Computed values

With PBEsol, we obtain for TlC4O2F2 (space group P-1) a lattice parameter a of 3.782 Å, a b lattice parameter of 6.872 Å and a c of 10.10 Å. Measurements on it find a = 3.718, b = 6.76, c = 10.202 Å (293 K, X-ray diffraction, on the paper's own axes).
Calculations on Nb4IrPd3Si4 (space group Pm) with HSE06 yield an average DOS within approximately ±0.4 eV of the Fermi level of 0.370 states/eV per atom.
Calculations on BaMn3As3 (space group P63/m) with MACE-MPA-0 (machine-learned potential) yield a Voigt–Reuss–Hill shear modulus of 28.65 GPa, a Young's modulus (Voigt–Reuss–Hill average) of 72.97 GPa, an elastic tensor component C11 of 79.42 GPa, an elastic tensor component C12 of 39.79 GPa, an elastic tensor component C13 of 29.50 GPa and an elastic tensor component C33 of 133.5 GPa.
Calculations on FeCuAl (1 0 0) (space group P4/nmm) (d_slab = 5.8 Å) with HSE06 yield a calculated energy band gap of 0.00 eV.
Calculations on P replacing C in TiNb2C2 (space group C2/c) (1 out of 12) with HSE06 yield an average DOS within approximately ±0.4 eV of the Fermi level of 0.428 states/eV per atom.
With r2SCAN, we obtain for Ru4RhAl5 (space group P4/m) an average volume per atom of 13.2 A^3/atom.
With HSE06, we obtain for Hf4ZnInN2 (space group P-6m2) an average DOS within approximately ±0.4 eV of the Fermi level of 0.259 states/eV per atom.
Calculations on SrLaAgSTe2 (space group Cmcm) with PBEsol yield a reciprocal of the direction-averaged inverse hole effective mass of 0.527 m_e, a Voigt–Reuss–Hill shear modulus of 26.54 GPa, a Young's modulus (Voigt–Reuss–Hill average) of 66.96 GPa, an isotropic Poisson ratio (VRH) of 0.262 and a polycrystalline longitudinal elastic wave velocity vl of 3.673 km s⁻¹.
With vdW-DF2, we obtain for Pb replacing Sb (site 2 of 2) in AuSb4Te7 (space group P-3m1) (1 out of 12) (remark: doubtful: the cells may differ in a second way, such as a distortion that only some of them made, so their differences needn't come from the stated change) an average DOS within approximately ±0.4 eV of the Fermi level of 0.574 states/eV per atom.
With HSE06, we obtain for ScInW2O8 (space group P-3m1) a median photon energy of the optical transitions of 8.736 eV.
With HSE06, we obtain for Zr replacing Hf (site 2 of 3) in Hf3TaAl2C2 (space group P3m1) (1 out of 12) a substitution energy E_sub of 0.01 eV.
With PBEsol+SOC, we obtain for Co replacing Zn in ilmenite zinc metastannate (1 out of 8) a total spin magnetic moment of the cell of 3.068 Bohr magnetons, a highest spin moment of any atom of 2.610 Bohr magnetons and a maximum absolute site-resolved orbital moment m_orb of 0.175 Bohr magnetons.